Calculated properties

Crystal, Space group, Functional, Volume [Å³ per atom], observed
Na₂Pd(NO₃)₄, P2₁/c, r²SCAN, 13, volume 13.06 Å³/atom (diffraction)
SrFeRuGe₂, I4̄m2, r²SCAN, 19, -
InTe, P4/m, r2SCAN+rVV10, 36, InTe (Fm-3m): volume 29.22 Å³/atom (diffraction)
LaYCu₂Ge₂, P3̄m1, r²SCAN, 20, -
La4Pt2In5, P2/m, r²SCAN, 28, -
Ti2InSn, P4/mmm, r²SCAN, 19, -
Tl₂MgSiS₄, I4̄2m, r²SCAN, 24, -
Pd₂Pt₃Ag, P3̄m1, r²SCAN, 15, -
ScCoAl, Pnma, r²SCAN, 16, -
CsCdRuCl₆, C2, r2SCAN+rVV10, 31, -
HfFeCo, Imma, r²SCAN, 14, -
HfZr₂Ni₄P₄, Pm, r²SCAN, 15, -
YbAuBi, P63mc, r2SCAN+rVV10, 25, YbAuBi (F-43m): volume 26.74 Å³/atom (diffraction)
NiRh₁₈Zn₁₀B₈, P4/mbm, r²SCAN, 12, volume 12.07 Å³/atom (diffraction)
LaYAg₂Sb₄, P4mm, r2SCAN+rVV10, 25, -
Tl₄OIF, P2₁/m, r2SCAN+rVV10, 29, -
LaCuSnSe₂S, Cmcm, r²SCAN, 25, -
C₁₅H₁₀F₃NO₂, P2₁, r2SCAN+rVV10, 9, -
YHfSi, P4/nmm, r²SCAN, 22, -
Sc₂NbGe₂, P4/mbm, r²SCAN, 19, -
FrHPo, Amm2, r2SCAN+rVV10, 38, -
MoAl₆, Cmcm, r²SCAN, 17, -
Y₆PtAu₅, Immm, r²SCAN, 23, -
NbFePd4, Cmmm, r²SCAN, 15, -
Ba₃Zn₉Al₂, Immm, r²SCAN, 23, -
Mg₂Co₂Sn, P4/mbm, r²SCAN, 17, -
Zr₅InSi₃, P6₃/mcm, r²SCAN, 19, -
Zr₄GaAsN₂, P6̄m2, r²SCAN, 16, -
LiTl2SnI5, Cmc21, r2SCAN+rVV10, 37, -
BiInRuO₆, P3̄1c, r²SCAN, 13, -
HgPtCl₅, C2/c, r2SCAN+rVV10, 24, -
Ba₆BiAs₂P, P2₁/c, r2SCAN+rVV10, 43, -